DFT results

When Ba3Cd2Bi3 [P-4m2] is calculated with PBE, the formation enthalpy is -0.5 eV per atom.
When Ag2Mg2CO [R3m] is calculated with PBE, the average DOS within approximately ±0.2 eV of the Fermi level is 0.233 states/eV per atom.
We ran r2SCAN on MoSSe [P63mc] (+0.8% biaxial strain in the (0001) plane) and found that its theoretical E_gap is 0.8 eV. As measured, MoSSe (P3m1) has an optical gap of 1.68 eV (film, 1 layer, photoluminescence).
We ran PBEsol on Ir2Pd [I4/mmm] (-2% uniaxial strain along [001]) and found that its theoretical E_gap is 0.0 eV.
We ran r2SCAN on CdNiSi2O6 [C2/c] and found that its average electron effective mass is 0.42 m0.
When SnSi2O6 [C2] (+1.6% biaxial strain in the (001) plane) is calculated with GLLB-SC, the average electron effective mass is 0.65 m0.
We ran PBE on fluorite-type tin(IV) oxide and found that its theoretical minimum direct energy gap is 1.532 eV. When SnO2 (P42/mnm) is measured, the band gap is 3.6 eV (bulk).
We ran r²SCAN+rVV10 on Mo3WTe8 [Imm2] (-2% biaxial strain in the (010) plane) and found that its theoretical minimum direct energy gap is 0.996 eV.
We ran revPBE on TaSiC2 [P63mc] and found that its cell volume per atom is 13 Å³ per atom.
We ran r2SCAN on BaHgBi [P63/mmc] (at 1 GPa) and found that its average DOS within approximately ±0.2 eV of the Fermi level is 0.461 states/eV per atom.
We ran PBE on In3AlSb4 [Pm] (+2% uniaxial strain along [100], other dimensions held) and found that its strain energy is 2.908 meV per atom and its axial stress under uniaxial loading (tensile positive) is 1.333 GPa.
When Sn2GeSiO8 [Cmm2] (-3.6% biaxial strain in the (010) plane, other dimensions held) is calculated with PBEsol, the theoretical E_gap is 2.3 eV.
We ran PBE+D3(BJ) on SnSSe [P21/m] (-0.8% biaxial strain in the (100) plane) and found that its strain energy is 1.300 meV per atom and its direction-averaged in-plane stress σ_ip (positive for tension) is -1.074 GPa.
When WMoSe4 [P-6m2] (+0.75% biaxial strain in the (0001) plane) is calculated with PET-OMAD-S+D3(BJ) (machine-learned potential), the cell volume per atom is 19 Å³ per atom.
We ran SCAN on an isolated sheet of SnBiInSe4 (remark: doubtful) and found that its EA is 5.0 eV.
We ran r2SCAN on AgIn [R-3m] and found that its average DOS within approximately ±0.2 eV of the Fermi level is 0.353 states/eV per atom, its mean carrier speed at the Fermi energy is 12.06 10⁵ m/s and its structural energy difference relative to the P4/mmm form is 1.57 meV per atom.